Calculated properties

HSE06 hybrid DFT run on Li3Mg2SbTe2 (P3m1) finished: calculated minimum direct energy gap = 2.64 eV
r2SCAN+rVV10 run on BeInGaTe4 (I-4) finished: calculated minimum direct energy gap = 1.46 eV
HSE06 hybrid DFT run on NaAs4O6I (P6/mmm) finished: calculated minimum direct energy gap = 4.09 eV
HSE06 hybrid DFT run on Tl2TeI4 (I4/mmm) finished: calculated minimum direct energy gap = 2.07 eV
HSE06 hybrid DFT run on AlOCl (Pmmn) finished: calculated minimum direct energy gap = 7.44 eV
HSE06 hybrid DFT run on LiAs (P21/c) finished: calculated minimum direct energy gap = 1.24 eV
r2SCAN+rVV10 run on tetragonal PtS finished: calculated minimum direct energy gap = 0.81 eV; vs measured: band gap 1.4 eV (powder, diffuse reflectance)
HSE06 hybrid DFT run on TlBi2O4Cl (P4/mmm) finished: calculated minimum direct energy gap = 2.93 eV
HSE06 hybrid DFT run on RbK3Se4 (C2) finished: calculated minimum direct energy gap = 2.64 eV
r2SCAN meta-GGA run on SrAlF5 (C2/c) finished: calculated minimum direct energy gap = 7.89 eV
HSE06 hybrid DFT run on InOF (Fddd) finished: calculated minimum direct energy gap = 3.67 eV
HSE06 hybrid DFT run on 2H delafossite AgCoO2 finished: calculated minimum direct energy gap = 3.49 eV
HSE06 hybrid DFT run on RbGaO (I-4m2) finished: calculated minimum direct energy gap = 1.32 eV
r2SCAN meta-GGA run on beta-Li2TiO3 (C2/c) finished: calculated minimum direct energy gap = 3.74 eV
HSE06+D3 run on Al2CO (Pmc21) finished: calculated minimum direct energy gap = 3.79 eV, calculated density = 3.16 g/cm^3; vs measured: Al2CO (wurtzite type, P63mc): density 3.09 g/cm³ (X-ray density, x-ray diffraction)
HSE06 hybrid DFT run on calcite-type ScBO3 (R-3c) finished: calculated minimum direct energy gap = 6.30 eV